DFT results

Formula  Space group  Case  Functional  Remark  Result  lab value
rock salt tantalum monocarbide  Fm$\bar{3}$m, no. 225  -  AM05  -  bulk elastic modulus 349 GPa  bulk modulus = 283 GPa (rock salt, single crystal, from measured single-crystal elastic constants)
alpha-alane (AlH$_{3}$)  -  -  PET-MAD (a learned potential that was trained on r2SCAN), at its own relaxed structure and not DFT's  -  atomic volume 8.5 A^3/atom  AlH3 (Pnnm): volume = 9.52 Å³/atom (293 K, diffraction)
Cd$_{12}$Ge$_{17}$B$_{8}$O$_{58}$  P$\bar{4}$, no. 81  -  optB86b-vdW  -  calculated E$_{g}$^dir 2.15 eV  -
columbite-(Mn) (manganese niobate)  -  -  RPBE  -  Mn spin magnetic moment m$_{s}$ 4.09 μB  -
sulvanite Cu3NbS4  P-43m  -  AM05  -  unit cell dimension a 5.448 Å  a = 5.501 Å (powder XRD)
La$_{2}$ZrS$_{5}$  Pnma, no. 62  -  r2SCAN  -  cohesive energy (E$_{c}$) 5.83 eV per atom  -
orthorhombic YTiO$_{3}$  -  -  revPBE  without LO-TO splitting  ω$_{max}$(Γ) 492 cm-1  highest zone-centre phonon = 650 cm⁻¹ (single crystal, 80 K, polarized Raman scattering)
CsCl-type TiOs  -  -  revTPSS  -  unit cell dimension a 3.067 Å  a = 3.07 Å (diffraction)
wurtzite indium(III) nitride  -  -  PET-OMATPES (a learned potential that was trained on r2SCAN), at its own relaxed structure and not DFT's  -  formation enthalpy -0.08 eV per atom  formation enthalpy = -4.8 kcal/mol (298 K)
copper metaborate CuB2O4  -  -  B3LYP  -  calculated E$_{g}$^dir 3.64 eV  optical gap = 3.8 eV (onset of charge-transfer absorption; weaker crystal-field absorption at 1.35-2.5 eV)
Heusler Co$_{2}$TiGa  -  -  LAK  -  unit cell dimension a 5.935 Å  a = 5.85 Å
Ca$_{3}$Cr$_{2}$Si$_{3}$O$_{12}$ garnet  -  -  PBE+U  -  Cr spin magnetic moment m$_{s}$ 2.48 μB  -
zinc blende cuprous bromide  -  -  r2SCAN  -  unit cell dimension a 5.656 Å  a = 5.69 Å (γ, cubic)
tetragonal barium acetylide  I4/mmm, no. 139  -  optB86b-vdW  -  formation enthalpy -0.01 eV per atom  formation enthalpy = -17.7 kcal/mol (298 K)
BaLa$_{2}$In$_{2}$S$_{7}$  Pbam, no. 55  r2SCAN-optimized structure  DD-r2SCANH with spin-orbit coupling  -  calculated energy band gap 2.63 eV  -
A15 trivanadium silicide  -  -  LDA  -  atomic volume 12.2 A^3/atom  volume = 13.30 Å³/atom (diffraction)